HSE06@PBE run on cubic RbGeI3, at 0.5 GPa finished: computed smallest direct gap = 1.033 eV
GGA-PBEsol run on Nb4P2O [P-6m2, #187] finished: formation energy = -0.96 eV per atom
GGA-PBEsol run on MgI2, sheet, -1.6% uniaxial strain in its plane, at right angles to a shortest lattice vector finished: ionization potential = 6.28 eV
GGA-PBE run on ordered Rb0.5K0.5H [P4/mmm, #123] finished: elastic constant C13 = 5.75 GPa, elastic constant C33 = 26.72 GPa, elastic constant C44 = 8.89 GPa, Poisson's ratio (Hill average) = 0.201, longitudinal speed of sound in a polycrystal = 3.499 km/s, transverse speed of sound in a polycrystal = 2.141 km/s
PET-OMat-S (machine-learned potential) run on MnTe [Cmcm] (remark: doubtful: it relaxed to a cell whose proportions differ from the given one's by over 8%) finished: volume = 23.2 Å³ per atom [measured: MnTe (P63/mmc): volume = 24.89 Å³/atom (diffraction)]
MACE-MPA-0 (machine-learned potential) run on ordered SnS0.8Se0.2 [Immm, #71] finished: volume = 25.7 Å³ per atom
MACE-MPA-0 (machine-learned potential) run on ordered BaZr0.5Hf0.5O3 [P4/mmm, #123], started as P4/mmm finished: volume = 15.1 Å³ per atom
GGA-PBEsol run on ordered CeCd0.5Hg0.5O3 [R32, #155], +1.2% biaxial strain in the (11-20) plane finished: computed band gap = 1.95 eV
PET-OMat-S (machine-learned potential) run on ordered Ge0.2Si0.8C [R3m, #160] finished: lowest optical phonon at the zone centre (negative if imaginary) = 131.3 cm⁻¹
RPBE run on SnAg2Li [Fm-3m, #225], on the lattice of LiPd2Sn finished: density of states within about 0.2 eV of the Fermi level = 0.215 states/eV per atom, mean Fermi velocity = 12.69 10⁵ m/s
GGA-PBEsol run on Al6Ni4HfBa [P6/mmm, #191], -2% uniaxial strain along [1-100] finished: density of states within about 0.4 eV of the Fermi level = 0.568 states/eV per atom, energy relative to the unstrained cell = 1.977 meV/atom, uniaxial stress, positive in tension = -2.537 GPa
SevenNet-0+D3(BJ) (machine-learned potential) run on β-quartz GeO2, at 6 GPa finished: volume = 15.4 Å³ per atom [measured: GeO2 (P42/mnm) at ambient pressure: volume = 9.26 Å³/atom (diffraction)]
GGA-PBEsol run on TiTa5C6 [Cmmm, #65], +0.75% uniaxial strain along [100] finished: volume = 10.8 Å³ per atom
r²SCAN run on PtMoTi2Si4 [Pm, #6], +3% biaxial strain in the (001) plane finished: volume = 14.8 Å³ per atom
GGA-PBE run on PbFe2BaO6 [P4/mmm, #123], on the lattice of SrFe2PbO6 finished: net magnetic moment = 0.73 μB per atom
optB88-vdW run on TlAuAsCl [P3m1, #156], at 3 GPa finished: density of states within about 0.2 eV of the Fermi level = 0.642 states/eV per atom
r²SCAN run on Al4Bi2AsSb [P-42m] finished: mean electron effective mass = 0.06 electron masses
PBEsol+SOC run on Ge finished: density of states within about 0.2 eV of the Fermi level = 0.019 states/eV per atom
SevenNet-l3i5+D3(BJ) (machine-learned potential) run on ordered In0.5Ga0.5Sb [P3m1, #156] (remark: without LO-TO splitting) finished: highest zone-center phonon frequency = 191 cm⁻¹
rVV10 run on CaAlSiH [P3m1] finished: volume = 17.6 Å³ per atom
r²SCAN run on YSc2N3 [P-3m1] (remark: doubtful: it includes the strain energy of another functional's geometry) finished: formation energy = -2.10 eV per atom
GGA-PBE run on ordered Sc0.5In0.5N [Pna2_1, #33] finished: mean electron effective mass = 0.51 electron masses
PW91 run on ScTaO4 [P-4m2] finished: hole mass (harmonic mean over directions) = 1.218 m_e
r2SCAN+rVV10 run on Al2YTiO6 [P4/mmm, #123] finished: density of states within about 0.2 eV of the Fermi level = 0.248 states/eV per atom, spin polarisation near the Fermi level = 100 %, largest spin moment on one atom = 1.034 μB
GGA-PBE run on NiCo3Sb3As5 [Pm, #6] finished: mean distance from the Co site to its 6 nearest neighbours = 2.437 Å
HSE03 run on Ba3Zr2S7 [I4/mmm] finished: computed smallest direct gap = 1.423 eV [measured: Ba3Zr2S7 (P42/mnm): band gap = 1.28 eV (single crystal, 295 K, photoluminescence peak)]
PBE+D3(BJ) run on GaSBr [Pmmn, #59], -3.6% uniaxial strain along [010] (remark: doubtful) finished: mean electronic relative permittivity = 6.357, long-wavelength refractive index (mean over directions) = 2.521
HSE06@PBE run on ordered Mg0.25Cd0.25Zn0.5O [Pm, #6], -1% uniaxial strain along [001] finished: computed band gap = 2.41 eV
LDA run on ordered SnSe1.25Te0.75 [Pm, #6] (remark: doubtful: it includes the strain energy of another functional's geometry) finished: formation energy = -0.16 eV per atom
PET-OMat-S (machine-learned potential) run on GeSiN2O [Cm], -1% biaxial strain in the (001) plane finished: lowest optical phonon at the zone centre (negative if imaginary) = 202.9 cm⁻¹
PET-OMAD-S (machine-learned potential) run on Ge3Sn [P-4m2] finished: shear modulus (Hill average) = 28.57 GPa, Young's modulus (Hill average) = 73.06 GPa, elastic constant C11 = 97.63 GPa, elastic constant C12 = 25.32 GPa, elastic constant C13 = 41.83 GPa, elastic constant C33 = 81.63 GPa
GGA-PBE run on HoCr2Fe2Si2 [Pnnm] finished: volume = 13.7 Å³ per atom